| Compound | Symmetry | Case | Functional | Remark | Result | measured |
|---|---|---|---|---|---|---|
| Co2O3 | #63 | - | r2SCAN | not the ground state; doubtful | electronic density of states near the Fermi level (within about 0.2 eV) 0.428 states/eV per atom | - |
| 1T-ZrTe2 | - | +0.8% uniaxial strain along [1-100] | r2SCAN+D3(BJ) | - | electronic density of states near the Fermi level (within about 0.2 eV) 0.220 states/eV per atom; mean magnitude of the group velocity on the Fermi surface 3.790 10⁵ m/s; E(ε) − E(0) 0.418 meV per atom; σ_uniaxial (tensile > 0) 0.555 GPa | - |
| AgBaOH | #129 | - | r2SCAN | - | electronic density of states near the Fermi level (within about 0.2 eV) 0.087 states/eV per atom | - |
| D022 TaPd3 | - | - | BLYP | - | electronic density of states near the Fermi level (within about 0.2 eV) 0.395 states/eV per atom; mean magnitude of the group velocity on the Fermi surface 5.116 10⁵ m/s | - |
| Ti3Sn | #63 | - | LDA | - | electronic density of states near the Fermi level (within about 0.2 eV) 0.991 states/eV per atom | - |
| CrAu3 | #139 | - | mBEEF | - | electronic density of states near the Fermi level (within about 0.2 eV) 0.349 states/eV per atom; spin polarisation near the Fermi level 13.09 %; max. atomic spin moment m_s 3.915 μ_B | - |
| Pb3ZnSTe3 | R3m | on the lattice of Hg3ZnSTe3 | PBEsol | - | electronic density of states near the Fermi level (within about 0.2 eV) 0.409 states/eV per atom | - |
| Al2TaC2 | C2/c | - | BEEF-vdW | - | electronic density of states near the Fermi level (within about 0.2 eV) 0.258 states/eV per atom | - |
| HfMo5 | #65 | - | vdW-DF3-opt1 | - | electronic density of states near the Fermi level (within about 0.2 eV) 0.475 states/eV per atom | - |
| hcp Ni | P63/mmc | +3% uniaxial strain along [0001] | LDA | - | electronic density of states near the Fermi level (within about 0.2 eV) 1.937 states/eV per atom; mean magnitude of the group velocity on the Fermi surface 2.233 10⁵ m/s; spin polarisation near the Fermi level -81.28 %; max. atomic spin moment m_s 0.617 μ_B | unstrained Ni (Fm-3m): ordered moment = 0.62 μB (for Ni, neutron scattering) |
| Mn6ZnSnN2 | #123 | - | MS1 | - | electronic density of states near the Fermi level (within about 0.2 eV) 0.532 states/eV per atom; spin polarisation near the Fermi level -33.56 %; max. atomic spin moment m_s 3.292 μ_B | - |
| InAl3Se2Te4 | #44 | on the lattice of InSb3Se2Te4 | HSE06 | doubtful: a control may not isolate what it is meant to, or may not be quite as described | electronic density of states near the Fermi level (within about 0.2 eV) 0.357 states/eV per atom | - |
| MnP-type WP | Pnma | - | TPSS | - | electronic density of states near the Fermi level (within about 0.2 eV) 0.397 states/eV per atom | - |
| TiWAl6 | #12 | - | rev-vdW-DF2 | - | electronic density of states near the Fermi level (within about 0.2 eV) 0.233 states/eV per atom | - |
| BaPtCdGa2 | #119 | - | SCAN | - | electronic density of states near the Fermi level (within about 0.2 eV) 0.606 states/eV per atom | - |
| NpF3 | P63/mmc | - | r2SCAN | doubtful | electronic density of states near the Fermi level (within about 0.2 eV) 1.364 states/eV per atom; spin polarisation near the Fermi level 100 % | - |